Cu2SnS3 (Cmc21), (110) surface, 11.4 Å film by r2SCAN+D3(BJ) → IP 5.18 eV [observed: Cu2SnS3 (Cc): ionisation energy 5.18 eV (powder, photoemission yield spectroscopy)]
PtSnHfS6, 2D sheet by WC → IP 6.61 eV
monoclinic ferric arsenate, (0 1 0) facet, film thickness 12.2 Å by r2SCAN+rVV10 (remark: not the ground state) → IP 7.28 eV
CuKTe (P-6m2, hexagonal), (11-20) facet, film thickness 6.6 Å by GGA-PBEsol → IP 4.10 eV
Zn2Cd3S5 (Imm2, orthorhombic), (1 0 0) facet, film thickness 7.9 Å by GGA-PBEsol → IP 6.00 eV
ScClI2 (C2/m, monoclinic), 2D sheet, number of layers: 2 by BEEF-vdW → IP 6.56 eV
LaCuS2 (P3m1), (11-20) surface, 8.1 Å film by r2SCAN+rVV10 → IP 4.07 eV
CsReCl6 (R-3), (11-20) surface, 9.3 Å film by HSE12s (remark: doubtful: this k-mesh is coarse for a metal) → IP 7.61 eV
TlKCl4 (I4_1/a, tetragonal), (0 0 1) facet, film thickness 7.5 Å by PBEsol+D3(BJ) → IP 7.48 eV
Al4GaAs3Sb2 (I-4m2, tetragonal), (1 0 0) facet, film thickness 6.2 Å by r²SCAN → IP 5.15 eV
PtSnHfSe6, 2D sheet by MS1 → IP 5.93 eV
PbLi2Na2Sb2, (10-11) slab, ~8 Å thick, indexed on the ordered crystal's axes, outermost Li replaced by In by HSEsol → IP 4.45 eV
HfGeO4 (I41/amd), (100) surface, 10.0 Å film by r²SCAN → IP 7.55 eV
VTiO4 (I4_1md, tetragonal), (1 1 0) facet, film thickness 11.4 Å by r²SCAN → IP 5.83 eV
Bi2Na3K3 (P3m1, trigonal), (11-20) facet, film thickness 5.6 Å by GGA-PBEsol → IP 2.61 eV
CdKRbO2 (I4mm, tetragonal), (1 1 0) facet, film thickness 11.3 Å by r²SCAN → IP 4.08 eV
Ga2CuAsTe2 (I-4m2, tetragonal), (1 0 0) facet, film thickness 8.3 Å by MS0 → IP 4.07 eV
SnAg2S2Te (Cmc2_1, orthorhombic), (1 0 0) facet, film thickness 6.1 Å by GAM → IP 5.50 eV
yttrium fluoroselenide (P6_3/mmc, hexagonal), (11-20) facet, film thickness 9.9 Å by HISS → IP 7.44 eV
Sn2Si5 (C2/m, monoclinic), (1 0 0) facet, H-terminated 16.4 Å slab by DFT-LDA → IP 4.50 eV
CdAg2GeS4 (I-42m, tetragonal), (1 0 0) facet, film thickness 13.9 Å by N12 → IP 5.97 eV
PdSe6I2 (P-1, triclinic), 2D sheet, number of layers: 4 by HSE06+D3 → IP 6.17 eV
cesium tetrahydroborate, (001) slab, ~14 Å thick, indexed on the ordered crystal's axes, outermost H replaced by Cl by r²SCAN → IP 4.64 eV
GaSe2 (P-1, triclinic), 2D sheet, 1L nanosheet by DFT-LDA → IP 4.78 eV
Pd3Zn2O8 (C2/m), (100) surface, 9.4 Å film by HSE → IP 7.82 eV
NiCs2Cl5 (I4mm, tetragonal), (1 0 0) facet, film thickness 10.8 Å by r²SCAN → IP 6.69 eV
Pb2CaTe3 (P-3m1, trigonal), (11-20) facet, film thickness 11.3 Å by SOGGA → IP 4.39 eV
TlNa2As (P2_1/m, monoclinic), (0 1 0) facet, film thickness 4.5 Å by GGA-PBEsol → IP 2.84 eV
In5Cl3I2 (C2/m, monoclinic), (0 1 0) facet, film thickness 9.5 Å by HSE → IP 5.59 eV
VAgCs2S4 (Fddd, orthorhombic), (0 1 0) facet, film thickness 10.5 Å by r²SCAN → IP 4.61 eV
GdCuO2, (11-20) film, about 7 Å thick (on the ordered crystal's own axes), with Ga for the outermost Gd by HSE → IP 6.07 eV
W2STe3 (Pm), sheet, 1 layer by r2SCAN+rVV10 (remark: doubtful) → IP 4.91 eV